According to r2SCAN+rVV10, hexagonal SrSn2As2 (P6_3mc) has an average volume per atom of 29 Å3/atom. Measurements on SrSn2As2 (R3m) find a volume of 27.27 Å³/atom (diffraction). According to a learned potential, on a structure that the potential relaxed and DFT didn't, tetragonal Hf17Pd17Sn16H4 (I-4) has a MLIP-relaxed volume (no DFT relaxation) of 19.51 Å3/atom, an E_f (MLIP energy and geometry, not DFT-relaxed) of -0.717 eV/atom and a MLIP energy above competing phases (MLIP-relaxed structure, no DFT relaxation) of 58 meV atom⁻¹. According to the Bethe-Salpeter equation (on r2SCAN's bands), monoclinic Sr8Al12O21Te2 (Pm) (gap: HSE06) has a BSE binding energy of the lowest singlet exciton of 0.931 eV, a total oscillator strength f_tot of the first bright exciton of 0.63 per nm³, an oscillator strength f of the lowest-energy bright exciton, maximized over light polarization of 1.9 per nm³ and an energy of the lowest singlet exciton relative to the lowest triplet of 643.4 meV. At the r2SCAN level, tetragonal KRh2B2 (I4/mmm) shows a r2SCAN resistivity of a square wire of width 8 nm at 300 K of 22.2 μΩ·cm. According to r2SCAN+rVV10, monoclinic LiLaTe2 (P2_1/c) has an ε_s of 16. At the HSE06 level, (H3O)PbI3 (R3) shows a calculated minimum direct band gap of 3.68 eV. At the r2SCAN+rVV10 level, rock-salt ScSe (Fm-3m) shows an average volume per atom of 20 Å3/atom. Experimentally, ScSe (Fm-3m) has a volume of 20.09 Å³/atom (diffraction). At the r2SCAN+U level, monoclinic Mn2O3 (C2/c) shows a net magnetic moment μ of 0.0 μB/atom. According to r2SCAN, rhombohedral BaGeF6 (R-3m) has a mass per unit volume of 4.85 g/cm3, a decomposition energy ΔE_d (compound minus competing phases) of -127 meV atom⁻¹ and an atomisation energy per atom of 4.74 eV/atom. Measurements on it find a density of 4.56 g/cm³. According to PBEsol, cubic LiRhH3 (Pm-3m) has an average volume per atom of 8 Å3/atom. At the GW (G0W0 from r2SCAN) level, trigonal Mg2CdAs2 (P3m1) (start: r²SCAN) shows a calculated bandgap energy of 1.2 eV. At the r2SCAN level, trigonal CaScMg6B4 (P3m1) shows a net magnetic moment μ of 0.0 μB/atom.